Calculated properties

orthorhombic Ca₄NSbTe (Cmcm) | HSE06 | calculated direct band gap 1.778 eV
triclinic ordered MgZn₀.₇₅Hg₀.₂₅As (P1) | PBE0 | cell volume per atom 21.4 Å³ per atom
tetragonal Zn₃NiMg₄ (P4/mmm) | HSE06 (remark: doubtful: it includes the strain energy of another functional's geometry) | heat of formation -0.09 eV per atom
cubic ZnCuRhSc (F4̄3m) | PBEsol | heat of formation -0.46 eV per atom
hexagonal ZnLaSi (P6̄m2) | r²SCAN+SOC | density of states within about 0.4 eV of the Fermi energy 0.604 states/eV per atom
theta-CuAl₂ | r2SCAN | density of states within about 0.2 eV of the Fermi energy 0.317 states/eV per atom
monoclinic W₂ZrS₆ (C2/m) | optB88-vdW | cell volume per atom 19.9 Å³ per atom
rhombohedral KHF₂ (R3̄m) | RPA@r²SCAN | heat of formation -2.36 eV per atom [experimental value: KHF2 (I4/mcm): formation enthalpy -927.8 kJ/mol (298.15 K, evaluated thermochemical table)]
Al2HfN (Immm) | WC | density of states within about 0.2 eV of the Fermi energy 0.244 states/eV per atom | average electron speed at the Fermi level 6.149 10⁵ m/s
trigonal HgSnS₂ (P3m1), +0.5% uniaxial strain parallel to [112̄0] | r²SCAN+SOC (remark: doubtful: it relaxed to a cell whose proportions differ from the given one's by over 8%) | cell volume per atom 28.0 Å³ per atom
tetragonal Zn₂Cu₂Ca (I4/mmm) | HSE06 | cell volume per atom 18.2 Å³ per atom
YVOSe2 (C2/m) | HISS | cell volume per atom 18.0 Å³ per atom